Computed values

When the rubidium graphite (10-10) surface in P6/mmm, hexagonal (t_film = 4.3 Å) is calculated with LDA, the work function Φ is 4.4 eV. When the (10-10) surface of RhCo in R-3m (4.6 Å film) is calculated with PBE, the work function Φ is 4.7 eV. When the MoCoNiSi3 (11-20) surface in R3m, rhombohedral (t_film = 3.8 Å) is calculated with PBE, the work function Φ is 4.8 eV. We ran PBEsol on the TiPtSi2 (100) surface in Pmn21, orthorhombic (t_film = 8.1 Å) and found that its work function Φ is 4.5 eV. When the L12 Pd3Sn (111) surface (t_film = 6.9 Å) is calculated with LDA, the work function Φ is 5.1 eV. In experiments on C (graphene, P63/mmc), the work function is 4.6 eV (monolayer). We ran rev-vdW-DF2 on a 2D sheet of graphite (carbon) in P63/mmc, hexagonal (2-layer) (remark: doubtful) and found that its work function Φ is 4.5 eV. When the RuCo3Al4 (110) surface in P4/mmm, tetragonal (t_film = 10.1 Å) is calculated with PBE, the work function Φ is 5.0 eV. When the tantalum monophosphide (11-20) surface in P-6m2, hexagonal (t_film = 9.9 Å) is calculated with SCAN, the work function Φ is 4.2 eV.